1. Sc₃In₂AlN₆ (#8): SevenNet-l3i5+D3(BJ) (machine-learned potential) formation energy per atom -1.2 eV atom⁻¹
2. LaYGeI₂, sheet: SevenNet-l3i5 (machine-learned potential) formation energy per atom -1.3 eV atom⁻¹
3. Ir2AlSi2 (P-3m1): MACE-MPA-0 (machine-learned potential) formation energy per atom -0.6 eV atom⁻¹
4. Ca₃In₂Sb₄ (#58): GGA-PBEsol formation energy per atom -0.7 eV atom⁻¹
5. Ga₂AlAs₃ (#21): SevenNet-0 (machine-learned potential) formation energy per atom -0.4 eV atom⁻¹
6. Ti₃Ta₃Al₂C₄ (#156): GGA-PBEsol (remark: doubtful: it includes the strain energy of another functional's geometry) formation energy per atom -0.8 eV atom⁻¹
7. silver gallium telluride (#160): r2SCAN+rVV10 (remark: doubtful: it includes the strain energy of another functional's geometry) formation energy per atom 0.0 eV atom⁻¹ [expt.: AgGaTe2 (I-42d): formation enthalpy -140.2 kJ/mol]
8. SnGe₇Pb₄ (#8): PET-MAD-S 1.6 (machine-learned potential) formation energy per atom 0.2 eV atom⁻¹
9. Mo₂SSe₂Te (#156), P3m1 chemical order, 4% hetero-pairs: PET-OMAD-S (machine-learned potential) (remark: doubtful: it includes the strain energy of another functional's geometry) formation energy per atom -0.6 eV atom⁻¹
10. Ga2PSb (P3m1): PET-MAD-S 1.6 (machine-learned potential) formation energy per atom -0.3 eV atom⁻¹
11. rutile stannic oxide: GGA-PBEsol formation energy per atom -1.7 eV atom⁻¹ [expt.: formation enthalpy -2.006 eV/atom (rutile)]
12. SbGaPAs (#25): GGA-PBEsol formation energy per atom 0.1 eV atom⁻¹
13. barium manganite (#160): PBE+U formation energy per atom -2.5 eV atom⁻¹
14. SnGeO₄ (#47): GGA-PBE formation energy per atom -1.5 eV atom⁻¹
15. Fe₂CoAl (#123): DFT-LDA (remark: doubtful: it includes the strain energy of another functional's geometry) formation energy per atom -0.1 eV atom⁻¹
16. Ga₆P₂AsSb₃ (#6): PET-MAD-S 1.6 (machine-learned potential) formation energy per atom -0.3 eV atom⁻¹
17. ZrTa₂Nb₂N₅ (#166): PET-OMat-S (machine-learned potential) formation energy per atom -1.1 eV atom⁻¹
18. Co₂GeSi (#123): GGA-PBE formation energy per atom -0.2 eV atom⁻¹
19. Al₂AsP (#115): SevenNet-l3i5 (machine-learned potential) formation energy per atom -0.6 eV atom⁻¹
20. MgCu2-type ZrFe₂: MACE-MPA-0 (machine-learned potential) formation energy per atom -0.3 eV atom⁻¹ [expt.: formation enthalpy -75 kJ/mol, or -0.259 eV per atom (give or take 0.021, at 298 K, from a review of thermodynamic studies)]
21. IrNiCu₄Ga₄ (#99): GGA-PBEsol formation energy per atom -0.1 eV atom⁻¹
22. YScFe₂O₆ (#164): GGA-PBE formation energy per atom -2.3 eV atom⁻¹
23. zirconium titanate (#166): GGA-PBEsol formation energy per atom -3.2 eV atom⁻¹ [expt.: ZrTiO4 (Pbcn): formation enthalpy -2024.1 kJ/mol (298 K)]
24. Sc₂YN₃ (#139): PET-OMAD-S (machine-learned potential) formation energy per atom -2.0 eV atom⁻¹
25. Hg₄S₃Te (#121), Fmm2-ordered: DFT-LDA formation energy per atom -0.2 eV atom⁻¹
26. Ga₄PAs₃ (#6): PET-OMAD-S (machine-learned potential) formation energy per atom -0.3 eV atom⁻¹
27. Hg₂Mn₃O₅ (#139): GGA-PBEsol formation energy per atom -1.0 eV atom⁻¹
28. MgCd₃Zn₄O₈ (#156): GGA-PBEsol formation energy per atom -1.4 eV atom⁻¹
29. KLiTa₂O₆ (#25): r²SCAN (remark: doubtful: it includes the strain energy of another functional's geometry) formation energy per atom -2.9 eV atom⁻¹
30. TaNbO₅ (#107): DFT-LDA (remark: doubtful: it includes the strain energy of another functional's geometry) formation energy per atom -2.9 eV atom⁻¹
31. SbVS4 (P-6m2): DFT-LDA (remark: doubtful: it includes the strain energy of another functional's geometry) formation energy per atom -0.4 eV atom⁻¹
32. Cd₂Hg₃SeTe₄ (#44): GGA-PBEsol formation energy per atom -0.2 eV atom⁻¹